Simulation summary

monoclinic Hf2CoNi6(001) slab (space group C2/m, No. 12), 5.9 Å film
functional: r²SCAN
mean distance to the nearest neighbour: 2.454 Å
distance between the film's outermost nuclei: 4.053 Å
shortest distance between two atoms: 2.322 Å

pyrochlore Lu2Ru2O7, Pb_Ru, 1 in 8
functional: TM
remark: doubtful: it includes the strain energy of another functional's geometry
substitution energy: 0.34 eV

tetragonal RuCu3Al4 (space group P4/mmm, No. 123), neutral Cu_Ru, 32-atom cell
functional: rev-vdW-DF2
density of states within about 0.4 eV of the Fermi level: 0.287 states/eV per atom

tetragonal BaAg2Sn2(100) slab (space group I4/mmm, No. 139), 9.6 Å film
functional: r²SCAN
surface energy: 0.74 J/m²

monoclinic ZrS3 (space group P21/m, No. 11), Co_S (site 1 of 3), 1 in 24
functional: LDA+U
remark: doubtful: the moment doesn't fit the electron count, so bands are partly filled on this k-mesh
calculated widest gap near the Fermi level: 0.305 eV
calculated gap between filled and empty levels: 0.000 eV
lab value: undoped ZrS3 (ZrSe3 type, P21/m): optical gap = 2.08 eV (single crystal, indirect exciton gap, E perpendicular to b, optical absorption)

orthorhombic CuZn3Ga (space group Cmcm, No. 63)
functional: vdW-DF-C09
density of states within about 0.2 eV of the Fermi level: 0.205 states/eV per atom

cubic TaNbMoMn(110) slab (space group F-43m, No. 216), 4.4 Å film
functional: HSE06
work function: 4.36 eV

hexagonal Mg3Pt3Al2 (space group P63/mcm, No. 193)
functional: r²SCAN
lattice constant a: 7.610 Å
lattice constant c: 5.248 Å

hexagonal MgTi4InC2 (space group P-6m2, No. 187), Au_Mg, 1 in 4
functional: GGA-PBEsol
substitution energy: -1.04 eV

Ba2La2CoTe2O12 (space group R-3)
functional: B3PW91
largest spin moment on one atom: 2.708 μB
lab value: ordered moment = 0.63 μB (for Co, 1.6 K, powder neutron diffraction)

CrAs2 (space group Cmc21), (010) surface, 22.7 Å film
functional: PET-OMat-S (machine-learned potential)
surface energy: 0.72 J/m²

tetragonal Fe2PtNi(100) slab (space group I4/mmm, No. 139), 3.6 Å film
functional: r2SCAN+rVV10
magnetic moment: 1.91 μB per atom